With DFT-LDA, we obtain for full-Heusler SnNi2Hf a volume of 14.4 A^3/atom. In the lab, it shows a volume of 15.19 Å³/atom (diffraction).